Simulation summary

When unstrained GaN (P63mc) is measured, the volume is 11.52 Å³/atom (diffraction). Calculations on zinc blende gallium(III) nitride (-1.6% strain applied along the [110] axis) with r²SCAN yield a volume per atom of 11.3 Å³/atom.
Calculations on strontium hafnate (space group P6₃/mmc, no. 194) with GGA-PBEsol yield a volume per atom of 14.3 Å³/atom.